Simulation summary

Hf₂Zr₄CB₅ (P3m1) | SevenNet-0 (machine-learned potential) | Hill-averaged shear modulus GH 89.35 GPa | isotropic Young's modulus in the Voigt–Reuss–Hill (VRH) scheme 226.8 GPa | C11 277.8 GPa | C12 88.10 GPa | C13 125.8 GPa | C33 240.3 GPa
TaAl5 (R-3c), +1.5% uniaxial strain along [0001] | GGA-PBEsol | V/N 16.1 Å^3/atom
KV4Co3O12 (R-3) | PBE+U | unit-cell edge length a 10.48 Å | unit cell dimension c 6.543 Å
fcc Ti | GGA-PBE | C44 58.42 GPa | ν_VRH 0.342 | vL (polycrystal) 5.863 km s⁻¹ | shear sound speed (polycrystalline) 2.871 km s⁻¹ | Debye temperature from elastic constants 371.0 K [measured: Ti (P63/mmc): longitudinal speed of sound = 6.004 km/s (polycrystal, 298 K, ultrasonic), transverse speed of sound = 3125 m/s (298 K); Ti (hcp, P63/mmc): Poisson's ratio = 0.34; Ti (α, hcp, P63/mmc): Debye temperature = 426 K]
TaMoSe₄, 2D form, in-plane uniaxial ε = -1.5%, ⊥ shortest lattice translation | PET-MAD-S 1.6 (machine-learned potential) (remark: without LO-TO splitting) | highest Γ-point phonon frequency 319 cm^-1
Fe₆PtAu (P4/mmm) | r²SCAN (remark: doubtful: it includes the strain energy of another functional's geometry) | enthalpy of formation -0.01 eV/atom
In₆Ga₆TeS₂Se₉ (P31m), ε_biax = +1.2% in the (0001) plane | PET-MAD-S 1.6+D3(BJ) (machine-learned potential) | V/N 27.4 Å^3/atom
ordered Mg₀.₅Cd₀.₂₅Zn₀.₂₅S (P4mm), under 4.5 GPa pressure | GGA-PBEsol | relative volume variation -4.682 %
NiCoPt₂ (Cmmm), ε_biax = +2% in the (010) plane | vdW-DF-cx | magnetic moment 0.82 μ_B/atom
Cd₃Hg₃Be₅ZnS₁₂ (P31m), ε_biax = -4.5% in the (0001) plane | r²SCAN | CBM effective mass 0.18 mₑ
Ag₂In (P6₃/mmc) | LDA | N(E) within ~0.2 eV of EF 0.251 states/eV per atom
InGaAl2O6 (Cm) | PBEsol+D3(BJ) | hole effective mass mh* harmonically averaged over directions 3.903 mₑ
LaMn₂Si₂ (I4/mmm) | WC | N(E) within ~0.2 eV of EF 0.618 states/eV per atom | spin polarisation of the electronic states near the Fermi level -11.15 % | highest spin moment of any atom 1.890 μB [measured: ordered moment = 2.74 μB (for Mn, 4.2 K, neutron powder diffraction)]
antifluorite Li₂Se | GGA-PBEsol | total (electronic + ionic) dielectric constant 7.8
W₂MoS₆, 2D form, uniaxial strain εxx = +4.8%, x ∥ shortest lattice vector | Stillinger-Weber (force field) | strain-induced change in total energy 21.41 meV/atom | uniaxial stress (tension positive) 4.896 N/m
wurtzite GaSb (P6₃mc) | PET-OMat-S+D3(BJ) (machine-learned potential) (remark: without LO-TO splitting) | highest Γ-point phonon frequency 221 cm^-1 [measured: GaSb (zinc blende, F-43m): highest zone-centre phonon = 225.6 cm⁻¹ (Raman scattering)]